Simulation summary

crystal; space group; system; method; remark; result; lab value
K2Na2SSe; P4mm; neutral H interstitial, 24-atom cell; DFT (PBEsol); doubtful; calculated widest gap near the Fermi level 1.152 eV; -
chalcopyrite cadmium silicon arsenide; I-42d; Pd_Cd, 1 out of 10; DD-PBE0; -; "calculated widest gap near the Fermi level 0.670 eV; calculated gap between filled and empty levels 0.670 eV"; undoped CdSiAs2 (I-42d): band gap 1.6 eV
Mn3WO6; R-3; Mn_i (q = 0), 40-atom supercell; BEEF-vdW; not the ground state; "calculated widest gap near the Fermi level 0.365 eV; calculated gap between filled and empty levels 0.365 eV"; -
SrCa4S5; C2/m; Va_S (q = 0) (next to 5 Ca and 1 Sr), 30-atom supercell; HSE06 hybrid DFT; -; "calculated widest gap near the Fermi level 2.500 eV; calculated gap between filled and empty levels 0.826 eV"; -
Ba2ZrSnO6; Fm-3m; P substituting for O, 1 in 24; r²SCAN+D3(BJ); -; "calculated widest gap near the Fermi level 2.977 eV; calculated gap between filled and empty levels 0.000 eV"; undoped BaZr0.5Sn0.5O3 (alloy, Pm-3m): band gap 4.2 eV (UV-vis diffuse reflectance at room temperature)
SnS2; Fd-3m; -; DD-r²SCANH; -; "calculated widest gap near the Fermi level 2.413 eV; calculated gap between filled and empty levels 2.413 eV"; SnS2 (2H, P-3m1): band gap 2.2 eV (indirect)
GeSi7; P1; Ge_i (q = 0), 32-atom supercell; LMBJ; -; "calculated widest gap near the Fermi level 0.992 eV; calculated gap between filled and empty levels 0.000 eV"; -
MgCu2SiSSe3; Cm; -; MVS; -; "calculated widest gap near the Fermi level 2.014 eV; calculated gap between filled and empty levels 2.014 eV"; -
CaP2O4H4; C2/c; N_O (2-fold site), 1 out of 16; rVV10; -; "calculated widest gap near the Fermi level 3.568 eV; calculated gap between filled and empty levels 1.041 eV"; -
chalcopyrite copper indium telluride; -; As_In, 1 out of 8; evGW@r²SCAN; doubtful: the step to a band edge, which was taken from another method's bands, may not hold here; "calculated widest gap near the Fermi level 0.573 eV; calculated gap between filled and empty levels 0.573 eV"; undoped CuInTe2 (chalcopyrite, I-42d): band gap 0.95 eV (298 K)
LaY3Sc4O12; Pm; Hf_Sc (site 1 of 2), 1 out of 8; HSE06 hybrid DFT; -; "calculated widest gap near the Fermi level 5.938 eV; calculated gap between filled and empty levels 0.000 eV"; -
Cu3TeS3F; R3m; Se_Te, 1 out of 4; HISS; -; "calculated widest gap near the Fermi level 2.047 eV; calculated gap between filled and empty levels 2.047 eV"; -